First-principles data

ordered Ba0.8Sr0.2Br2 [I4/m] by r2SCAN+rVV10 => computed E_gap 5.0 eV
HfPu2Rb2Se6 [C2/m] by HSE06 hybrid DFT => computed E_gap 1.6 eV
Sc2Se3O9 [P63/m] by GW (G0W0 from r2SCAN) => computed E_gap 7.1 eV
BiMgO3 [Pnma] by HSE06 hybrid DFT => computed E_gap 0.0 eV
AgPbSeF [P4/nmm] by HSE06 hybrid DFT => computed E_gap 2.0 eV
Sn2InAu [Cmcm] by r2SCAN meta-GGA => computed E_gap 0.0 eV
IrFrCl6 [R-3m] by HSE06 hybrid DFT => computed E_gap 0.5 eV
PtPd12Ni5 [C2/m] by HSE06 hybrid DFT => computed E_gap 0.0 eV
NiSr2TeO6 [I4/m] by HSE06 hybrid DFT => computed E_gap 3.8 eV; vs measured: NiSr2TeO6 (C2/m): band gap 3.97 eV (powder, diffuse reflectance)
C28H38Cl2Cu2N2P2PtS2 [P-1] by HSE06 hybrid DFT => computed E_gap 3.3 eV
MnCo3La4O12 [P-1] by HSE06 hybrid DFT (remark: In HSE06's run a moment on Co fell from 1.60 to 0.13 μB. In many like cases that we examined, a state that kept its moment lay lower in HSE06, so this gap may be a higher state's, and far off) => computed E_gap 1.1 eV
gamma-PdCl2 [P21/c] by HSE06 hybrid DFT => computed E_gap 2.1 eV
PdPoBr2 [P21/m] by HSE06 hybrid DFT => computed E_gap 0.9 eV
TiBa3O5 [I4/mcm] by GW (G0W0 from r2SCAN) => computed E_gap 4.8 eV
FrSb2 [C2/m] by HSE06 hybrid DFT => computed E_gap 1.0 eV
AuClF [P-1] by HSE06 hybrid DFT => computed E_gap 2.1 eV
Ruddlesden–Popper Fe2La2SrO7 [I4/mmm] by HSE06 hybrid DFT => computed E_gap 3.7 eV
MnCe6Si2S14 [P3] by r2SCAN meta-GGA => computed E_gap 0.8 eV
Ba2MgPd3Sb4 [P-4m2] by HSE06 hybrid DFT => computed E_gap 0.0 eV
HfPN3 [C2/c] by GW (G0W0 from r2SCAN) => computed E_gap 3.8 eV
Cd4SiSe6 [Cc] by HSE06 hybrid DFT => computed E_gap 1.8 eV; vs measured: band gap 1.95 eV (monoclinic)
Cs2USe3 [Cmcm] by HSE06 hybrid DFT => computed E_gap 2.5 eV
MoVCrO6 [P42nm] by HSE06 hybrid DFT => computed E_gap 1.1 eV
VLiK2O4 [C2/m] by HSE06 hybrid DFT => computed E_gap 5.7 eV